compound	space group	case	theory	remark	result	observed
CuInW2Se8	C2/c	-	GGA-PBEsol	-	formation energy per atom -0.2 eV per atom	-
C	I4/mmm	-	rev-vdW-DF2	-	density of states N(E) averaged over approximately EF ± 0.2 eV 0.405 states/eV per atom; Fermi-surface average of vF 7.774 10⁵ m/s	-
RbCaH3	Pm-3m	-	r²SCAN	-	volume 18 Å³ per atom	volume 18.80 Å³/atom (diffraction)
C6H6AlIO2	P-1	-	HSE03	-	calculated band gap 3.8 eV	-
intermetallic Co4AgRu5	P4/mmm	-1% [100] uniaxial strain	SevenNet-0 (machine-learned potential)	-	E_strained − E_unstrained 0.494 meV per atom; tension-positive uniaxial stress -1.246 GPa	-
intermetallic Ti4Co3Ni	Amm2	-	HSE12s	-	calculated band gap 0.0 eV	-
KGdTe2 (potassium gadolinium telluride)	R-3m	+1.5% uniaxial deformation along [1-100], cell otherwise fixed	r²SCAN	-	calculated band gap 1.3 eV	-
RuSb (ruthenium antimonide)	Pnma	-	GGA-PBEsol	-	density of states N(E) averaged over approximately EF ± 0.2 eV 0.981 states/eV per atom	-
intermetallic Cr3Au5	Cmmm	under 6 GPa	GAM	not the ground state	net spin moment 1.6 μ_B/atom	-
TiSnTaS6 (titanium tin tantalum sulfide)	R3	-	rVV10	without LO-TO splitting	highest optical phonon frequency at Γ 358 1/cm	-
intermetallic TaRh2Co	Ama2	at the lattice parameters of WRh2Co	r²SCAN	-	density of states N(E) averaged over approximately EF ± 0.2 eV 0.707 states/eV per atom	-
rhombohedral perovskite BiAlO3	-	+1.2% [11-20] uniaxial strain	GGA-PBEsol	-	E_strained − E_unstrained 1.015 meV per atom; tension-positive uniaxial stress 2.713 GPa	-
Na4Co7O16 (sodium cobalt oxide)	P2_1	-	HSE06	-	calculated band gap 1.7 eV	-
CsGeO6Cl	P312	+1.6% [11-20] uniaxial strain	HSE06	-	calculated minimum direct band gap 4.276 eV; E_strained − E_unstrained 1.778 meV per atom; tension-positive uniaxial stress 2.633 GPa	-
Mo4NbN4	I4/m	-	r2SCAN+SOC	-	density of states N(E) averaged over approximately EF ± 0.2 eV 0.301 states/eV per atom	-
K2NiF4-type Ba2SnO4	-	+2% [110] uniaxial strain	PET-OMAD-S (machine-learned potential)	-	E_strained − E_unstrained 2.870 meV per atom; tension-positive uniaxial stress 2.776 GPa	-